PBEsol gives Sn in Cmcm, no. 63 a density of states N(E) averaged over approximately EF ± 0.4 eV of 0.499 states/eV per atom.
TM gives SnPtO4 in I41md, no. 109 a theoretical smallest direct gap of 0.974 eV.
HSE06 predicts that CaB4O7 in Cmcm (+3.6% biaxial strain in the (001) plane) has a theoretical smallest direct gap of 8.529 eV.
PBEsol predicts that defect chalcopyrite CdAl2Se4 in I-4 (remark: doubtful) has a harmonic mean of the directional hole effective masses of 0.393 m0.
HSE06 predicts that CdIn2GeAs4 in I-42m, no. 121 has a theoretical electronic band gap of 0.40 eV.
PBEsol+SOC gives ReCo2Si in Fm-3m, no. 225 a total magnetic moment per atom of 0.66 μB per atom.
LDA predicts that Ru11Si5 in Pm-3m has a total magnetic moment per atom of 0.00 μB per atom.
HSE06 predicts that ordered Cs1.5Rb0.5Se in P-4m2, no. 115 has an enthalpy of formation of -1.16 eV/atom.
PBEsol gives AgAu5P in P4/mmm, no. 123 (remark: without LO-TO splitting) a top zone-centre optical mode of 216 cm^-1.
r2SCAN gives Cr3Ge in Fm-3m (+1% biaxial strain in the (111) plane) a total magnetic moment per atom of 0.50 μB per atom.
r2SCAN predicts that Cd2Zn2SeTe3 in P3m1 has a lattice constant a of 4.386 Å, a lattice parameter c of 14.58 Å, a density ρ of 5.588 g cm⁻³ and a mean distance to the closest neighbouring atom of 2.659 Å.
TASK gives SrPbSi in Pnma, no. 62 a theoretical electronic band gap of 0.00 eV.
HSE06 predicts that AgCd2InSe4 in Cm, no. 8 has a theoretical smallest direct gap of 0.735 eV and a harmonic mean of the directional hole effective masses of 0.297 m0.
MACE-MPA-0 (machine-learned potential) gives V in Im-3m, no. 229 (+1.5% axial strain in the [111] direction) a total energy per atom referenced to zero strain of 0.205 meV atom⁻¹ and a uniaxial normal stress (compression negative) of 0.350 GPa.
M06-SX gives TaAu2Cu in P4/mmm, no. 123 a theoretical electronic band gap of 0.00 eV.
PBEsol predicts that BaSc2Te4O12 in P-1, no. 2 (-2.4% axial strain in the [100] direction) has a median optical excitation energy of 6.782 eV, a total energy per atom referenced to zero strain of 1.976 meV atom⁻¹ and a uniaxial normal stress (compression negative) of -1.565 GPa.
PBEsol+DMFT predicts that ordered Zr0.5Ti0.5SnSe in P4mm, no. 99 has a highest long-lived on-site d-electron moment in the paramagnetic (PM) phase of 0.310 Bohr magnetons, a largest instantaneous d-shell moment m_inst of 1.628 Bohr magnetons and a QP mass enhancement of 1.220.
EAM (force field) predicts that Ta3Mo4 in I4mm has a lowest Γ-point phonon frequency excluding acoustic modes (imaginary reported as negative) of 70.36 cm^-1.
HSE06 gives In2AlPAs2 in P-3m1, no. 164 a theoretical electronic band gap of 0.00 eV.
HSE06 gives ordered Mg0.25Zn0.25Hg0.5Te in I-42m, no. 121 (under biaxial strain of +3% in the (001) plane) a (001) out-of-plane strain of -3.954 %.
HSE06+D3(BJ) predicts that EuRuAs in P4/nmm, no. 129 has an enthalpy of formation of -0.89 eV/atom.
MS1 predicts that Ni2CuSn in P4/mmm, no. 123 has a density of states N(E) averaged over approximately EF ± 0.2 eV of 0.468 states/eV per atom, a ⟨vF⟩ of 5.241 10⁵ m/s and an E − E(Fm-3m) of 10.36 meV atom⁻¹.
PET-MAD-S 1.6 (machine-learned potential) gives RbKHgTe in F-43m (remark: without LO-TO splitting) a top zone-centre optical mode of 99 cm^-1.
r2SCAN+rVV10 predicts that La3Te4 in R-3m, no. 166 has a density ρ of 5.818 g cm⁻³, a mean distance to the closest neighbouring atom of 3.173 Å, a lattice constant a of 4.607 Å, a lattice parameter c of 43.19 Å and a Te-site bond distance averaged over the first neighbor shell of 3.243 Å.
r2SCAN+rVV10 predicts that CaSnCl4 in C2/m, no. 12 (under biaxial strain of +1.2% in the (100) plane) has a total energy per atom referenced to zero strain of 1.052 meV atom⁻¹ and an average in-plane normal stress (+ tensile, − compressive) of 0.575 GPa.
PBEsol gives LaRuSbO6 in P312, no. 149 a polycrystalline shear modulus in the Voigt-Reuss-Hill approximation of 51.80 GPa, an isotropic Young's modulus in the Voigt–Reuss–Hill (VRH) scheme of 138.9 GPa, a C11 of 248.9 GPa, a C12 of 138.4 GPa, a C13 of 103.7 GPa and a C33 of 163.5 GPa.
PBEsol+SOC gives VCd3 in Pm-3m (remark: not the ground state) a total magnetic moment per atom of 0.68 μB per atom.
r2SCAN+rVV10 predicts that ZrNbSe4 in P2/m, no. 10 (+3% axial strain in the [001] direction) has a mean atomic volume of 24.1 Å³ per atom.
SevenNet-0 (machine-learned potential) predicts that Ni12AlAs3 in P4/mmm, no. 123 has a mean atomic volume of 11.4 Å³ per atom.
HSE12 gives ordered IrRh2Al1.5Ga1.5 in Pmmm, no. 47 (+2.4% axial strain in the [100] direction) (remark: doubtful: the average over energy may be far from the value at the Fermi level itself, and can even change the other way) a density of states N(E) averaged over approximately EF ± 0.4 eV of 0.210 states/eV per atom.
rSCAN gives YCoZn4 in F-43m, no. 216 (pressurized to 7.5 GPa) a mean atomic volume of 14.3 Å³ per atom.
Experiment gives unstrained SnGa4S7 (Pc) a volume of 22.91 Å³/atom (293 K, diffraction). MACE-MPA-0 (machine-learned potential) predicts that SnGa4S7 in Pc (+1% biaxial strain in the (001) plane) has a mean atomic volume of 25.0 Å³ per atom.